Simulation summary

* InAs2O6 [P21/c]: HSE06 hybrid DFT calculated lowest direct bandgap 4.03 eV, calculated fundamental gap including spin–orbit effects 4.03 eV, mass density 4.49 g cm⁻³, energy relative to the most stable decomposition products -20 meV per atom
* ordered In0.5Ga0.5S [C2/c]: HSE06 hybrid DFT calculated lowest direct bandgap 2.16 eV
* cubic zirconium tungstate [P213]: HSE06 hybrid DFT calculated lowest direct bandgap 5.28 eV; vs lab value: band gap 4.0 eV
* B-vanadium pentoxide: r2SCAN+U+rVV10 calculated lowest direct bandgap 1.83 eV; vs lab value: V2O5 (Pmmn): smallest direct gap 2.3 eV (powder, diffuse reflectance)
* LiSr4B3N6 [Im-3m]: HSE06 hybrid DFT calculated lowest direct bandgap 4.17 eV
* lithium tetrabromogallate (LiGaBr4) [I-4]: HSE06 hybrid DFT calculated lowest direct bandgap 5.03 eV, calculated fundamental gap including spin–orbit effects 4.88 eV
* MoO3 [I-43m]: r2SCAN+U calculated lowest direct bandgap 1.68 eV; vs lab value: MoO3 (orthorhombic alpha-MoO3, Pnma): smallest direct gap 3.2 eV (nanostructure, diffuse reflectance spectroscopy)
* ScInSe2 [R-3m]: HSE06 hybrid DFT calculated lowest direct bandgap 1.46 eV
* RbKHg2F6 [Pmc21]: HSE06 hybrid DFT calculated lowest direct bandgap 2.75 eV
* VBO4 [I-4]: HSE06 hybrid DFT calculated lowest direct bandgap 4.50 eV
* CdZn8O8(OH)F [Cmc21]: HSE06+D3 calculated lowest direct bandgap 1.98 eV, calculated fundamental gap including spin–orbit effects 1.98 eV, mass density 5.77 g cm⁻³, energy relative to the most stable decomposition products 40 meV per atom
* LiBa4BiTe3 [Pnma]: HSE06 hybrid DFT calculated lowest direct bandgap 1.64 eV, calculated fundamental gap including spin–orbit effects 1.18 eV
* Be7H4Te5 [P1]: r2SCAN+rVV10 calculated lowest direct bandgap 3.59 eV
* dimorphite (As4S3) [Pnma]: HSE06 hybrid DFT calculated lowest direct bandgap 2.71 eV
* NaCuReCl6 [P21]: HSE06 hybrid DFT calculated lowest direct bandgap 2.50 eV, calculated fundamental gap including spin–orbit effects 2.34 eV
* barium hexafluoroplumbate (BaPbF6) [R-3m]: HSE06 hybrid DFT calculated lowest direct bandgap 5.32 eV
* Zn3TeS2 [Cc]: r2SCAN+rVV10 calculated lowest direct bandgap 2.07 eV
* In2V3Cl8 [C2/m]: HSE06 hybrid DFT calculated lowest direct bandgap 2.65 eV
* K2PtSb2 [Cmcm]: HSE06 hybrid DFT calculated lowest direct bandgap 0.90 eV
* NaAgZnGeO4 [I-4]: HSE06 hybrid DFT calculated lowest direct bandgap 2.91 eV, calculated fundamental gap including spin–orbit effects 2.41 eV
* InAlSi2Te6 [I4/mcm]: HSE06 hybrid DFT calculated lowest direct bandgap 0.80 eV
* Hg2InGa2AlS8 [C2]: HSE06+D3 calculated lowest direct bandgap 2.74 eV, calculated fundamental gap including spin–orbit effects 2.72 eV, mass density 4.92 g cm⁻³, energy relative to the most stable decomposition products 32 meV per atom
* K2Na4Ba3O6 [P-3m1]: HSE06 hybrid DFT calculated lowest direct bandgap 4.11 eV
* Ca2TaVO6 [P21/c]: HSE06 hybrid DFT calculated lowest direct bandgap 2.75 eV, mass density 5.83 g cm⁻³, energy relative to the most stable decomposition products -27 meV per atom
* Rb4Ba4TiNb2WO15(O2) [P1]: HSE06 hybrid DFT calculated lowest direct bandgap 4.88 eV, calculated fundamental gap including spin–orbit effects 4.85 eV
* Zn7HfTaO4N5 [Cc]: HSE06 hybrid DFT calculated lowest direct bandgap 2.73 eV, mass density 6.92 g cm⁻³, energy relative to the most stable decomposition products 72 meV per atom
* LiHgZn3InS6 [C2]: HSE06 hybrid DFT calculated lowest direct bandgap 2.60 eV, calculated fundamental gap including spin–orbit effects 2.58 eV
* LiZn2BS4 [I-4]: HSE06 hybrid DFT calculated lowest direct bandgap 3.94 eV, mass density 3.34 g cm⁻³, energy relative to the most stable decomposition products 50 meV per atom
* GaMoO4 [C2/m]: r2SCAN meta-GGA calculated lowest direct bandgap 1.37 eV
* Sc2GaAlO6 [P21/c]: HSE06 hybrid DFT calculated lowest direct bandgap 6.71 eV
* KMoO2 [R-3m]: r2SCANh calculated lowest direct bandgap 2.83 eV, calculated fundamental gap including spin–orbit effects 2.80 eV, mass density 5.19 g cm⁻³, energy relative to the most stable decomposition products 188 meV per atom
* AgSb4Te4F30 [I-4]: HSE06 hybrid DFT calculated lowest direct bandgap 2.02 eV, calculated fundamental gap including spin–orbit effects 2.04 eV